DFT results

compound & space group & system & method & volume [Å^3/atom] & experimental value \\
\hline
LiHS & Pmc2₁, orthorhombic & -1% uniaxial strain parallel to [010] & PBE+D3(BJ) & 14.8 & unstrained LiHS (Pmc21): volume 15.81 Å³/atom (diffraction) \\
Si₃Ge₂Sn & P3m1, trigonal & biaxially strained by +1.2% in the (101̄0) plane & PBE & 24.8 & - \\
Ba2Zn3As2O2 & I4/mmm & +1.5% biaxial strain in the (100) plane & PBEsol & 19.0 & - \\
AlB₂N₃ & Cmc2₁, orthorhombic & - & MACE-MPA-0 (machine-learned potential) & 7.4 & - \\
3R-MoSe₂ & R3m, rhombohedral & biaxially strained by +1% in the (0001) plane & rev-vdW-DF2 & 20.7 & - \\
B1 AlN & - & - & SCAN & 8.2 & AlN (P63mc): volume 10.43 Å³/atom (diffraction) \\
Sc2InAl2N5 & R-3m & R-3m order with 0% unlike pairs & PBEsol & 10.3 & - \\
MoWSe4 & P-6m2 & - & rev-vdW-DF2 & 20.6 & - \\